Computed values

## D022 VAl3 [I4/mmm]
OFR2 results
m_spin(V): 0.00 μB

## Heusler Ru2VSi
vdW-DF2 results
m_spin(V): 0.87 μB

## NaV2O4 [C2/c]
vdW-DF3-opt2 results
m_spin(V): 0.68 μB

## A15 V3Sn
BEEF-vdW results
m_spin(V): 0.00 μB

## VOCl [Pmmn]
SCAN results
m_spin(V): 1.48 μB
observed: ordered moment 1.3 μB (for V, roughly, at 2 K, by neutron diffraction, on a powder)

## hexavanadium tridecaoxide (V6O13) [C2/m]
PBE+D3 results
m_spin(V): 0.72 μB
m_spin(O): 0.11 μB

## Magnéli phase V5O9
RPBE results
m_spin(V): 1.30 μB

## V2CAs [P63/mmc]
DFT-PBE results
m_spin(V): 0.00 μB

## Rh2VSn [I4/mmm]
PBE+D3 results
m_spin(V): 1.06 μB

## L21 Ru2VGe
r²SCAN0 results
m_spin(V): 1.13 μB

## orthorhombic VIr
r²SCAN+rVV10 results
m_spin(V): 0.00 μB

## LaVI5O16 [P21/c], on the r2SCAN structure
PBEsol with its own U and V results
m_spin(V): 0.73 μB

## C40 VSi2 [P6422]
rev-vdW-DF2 results
m_spin(V): 0.00 μB

## V5Ge3 [I4/mcm]
vdW-DF3-opt2 results
m_spin(V): 0.00 μB

## Magnéli phase tetravanadium heptoxide
DFT-PBEsol results
m_spin(V): 1.21 μB

## vanadium trichloride (VCl3) [R-3]
DFT-r2SCAN results
m_spin(V): 1.73 μB

## cubic vanadium(III) nitride
rVV10 results
m_spin(V): 0.46 μB

## VAu2 [Cmcm]
revPBE results
m_spin(V): 2.05 μB

## layered LiVO2
AM05 results
m_spin(V): 0.00 μB

## MgCu2-type ZrV2
DFT-r2SCAN results
m_spin(V): 1.19 μB

## A15 V3Ge [Pm-3n]
DFT-PBE results
m_spin(V): 0.00 μB

## VCo3 [P63/mmc]
r²SCAN+rVV10 results
m_spin(V): 1.16 μB
m_spin(Co): 1.18 μB

## Pb2(VO)3(SeO3)5 [Pnma]
r²SCAN0 results
m_spin(V): 0.73 μB

## KV4O10 [Cmcm]
BLYP results
remark: it relaxed far from the starting structure
m_spin(V): 0.18 μB